When RhKSe₂ [No. 164] is calculated with r2SCAN (remark: without LO-TO splitting), the highest phonon wavenumber at q = 0 (without LO–TO splitting) is 231 cm^-1.
When Ga₂SeTe₂ [No. 166] is calculated with rVV10 (remark: without LO-TO splitting), the highest phonon wavenumber at q = 0 (without LO–TO splitting) is 160 cm^-1.
We ran rVV10 on SiBiTe₃ [No. 162] (remark: without LO-TO splitting) and found that its highest phonon wavenumber at q = 0 (without LO–TO splitting) is 464 cm^-1.
When perovskite AlTi₃C (ε_biax = +1.2% in the (001) plane) is calculated with r2SCAN (remark: without LO-TO splitting), the highest phonon wavenumber at q = 0 (without LO–TO splitting) is 704 cm^-1.
When BaBi2O4 [C2/m] (+2.4% biaxial strain in the (100) plane, other dimensions held) is calculated with PET-OMAD-S+D3(BJ) (machine-learned potential) (remark: without LO-TO splitting), the highest phonon wavenumber at q = 0 (without LO–TO splitting) is 632 cm^-1.
We ran HSE06 on CdMnIn₂F₆ [No. 225] (lattice parameters set to In₂MnZnF₆ values) (remark: without LO-TO splitting) and found that its highest phonon wavenumber at q = 0 (without LO–TO splitting) is 553 cm^-1.
Experiment gives CoPdO2 (R-3m) a highest zone-centre phonon of 730 cm⁻¹ (delafossite, single crystal). When delafossite CoPdO₂ is calculated with r2SCAN (remark: without LO-TO splitting), the highest phonon wavenumber at q = 0 (without LO–TO splitting) is 714 cm^-1.
We ran HSE06 on GaYRb₂Br₆ [No. 148] (lattice parameters set to Rb₂ScGaBr₆ values) (remark: without LO-TO splitting) and found that its highest phonon wavenumber at q = 0 (without LO–TO splitting) is 190 cm^-1.
When BiSnCu [No. 216] is calculated with PET-OMat-S (machine-learned potential) (remark: without LO-TO splitting), the highest phonon wavenumber at q = 0 (without LO–TO splitting) is 101 cm^-1.
We ran PBEsol on Rh2CdHg3 [Cmmm] (+3% uniaxial strain along [010], other dimensions held) (remark: without LO-TO splitting) and found that its highest phonon wavenumber at q = 0 (without LO–TO splitting) is 158 cm^-1.
When Zn₄PbTe₂Se₃ [No. 8] (lattice parameters set to PbCd₄Te₂Se₃ values) is calculated with PBEsol (remark: without LO-TO splitting), the highest phonon wavenumber at q = 0 (without LO–TO splitting) is 185 cm^-1.
When LiNbO3-type TiZnO₃ [No. 161] (uniaxial [11̄00] strain of +1.6%) is calculated with r2SCAN (remark: without LO-TO splitting), the highest phonon wavenumber at q = 0 (without LO–TO splitting) is 778 cm^-1.
We ran SevenNet-0 (machine-learned potential) on AgRu₄Nb₃ [No. 139] (remark: without LO-TO splitting) and found that its highest phonon wavenumber at q = 0 (without LO–TO splitting) is 190 cm^-1.
We ran PET-OMat-S (machine-learned potential) on FeCa₄ [No. 221] (remark: without LO-TO splitting) and found that its highest phonon wavenumber at q = 0 (without LO–TO splitting) is 221 cm^-1.
When Zr2SnPtS8 [P3m1] (on the lattice of Zr2SnPtSe8) is calculated with rVV10 (remark: without LO-TO splitting), the highest phonon wavenumber at q = 0 (without LO–TO splitting) is 307 cm^-1.
We ran PET-OMAD-S (machine-learned potential) on InZnNbHf [No. 99] (remark: without LO-TO splitting) and found that its highest phonon wavenumber at q = 0 (without LO–TO splitting) is 227 cm^-1.
When Al₂Ga₂N₃As [No. 25] is calculated with PBEsol (remark: without LO-TO splitting), the highest phonon wavenumber at q = 0 (without LO–TO splitting) is 642 cm^-1.
We ran PET-OMAD-S (machine-learned potential) on Ga2B3P5 [Imm2] (remark: without LO-TO splitting) and found that its highest phonon wavenumber at q = 0 (without LO–TO splitting) is 728 cm^-1.
When ZnRhSc₂ [No. 225] is calculated with PET-OMAD-S (machine-learned potential) (remark: without LO-TO splitting), the highest phonon wavenumber at q = 0 (without LO–TO splitting) is 249 cm^-1.
When L12 Pt₃Zr ((001)-plane biaxial strain: +1.5%, cell clamped out of plane) is calculated with LDA (remark: without LO-TO splitting), the highest phonon wavenumber at q = 0 (without LO–TO splitting) is 175 cm^-1.
When ZnIrLa [No. 187] is calculated with PET-OMAD-S (machine-learned potential) (remark: without LO-TO splitting), the highest phonon wavenumber at q = 0 (without LO–TO splitting) is 211 cm^-1.
When FeV₂ [No. 164] (at a pressure of 7.5 GPa) is calculated with PBEsol (remark: without LO-TO splitting), the highest phonon wavenumber at q = 0 (without LO–TO splitting) is 332 cm^-1.
When RhSrO₆I [No. 149] is calculated with PBEsol+U (remark: without LO-TO splitting), the highest phonon wavenumber at q = 0 (without LO–TO splitting) is 656 cm^-1.
As measured, unstrained CdSe (zincblende, F-43m) has a zone-centre TO phonon of 169 cm⁻¹ (300 K). When sphalerite-type CdSe (ε_biax = -2% in the (110) plane) is calculated with bond-order (force field) (remark: without LO-TO splitting), the highest phonon wavenumber at q = 0 (without LO–TO splitting) is 234 cm^-1.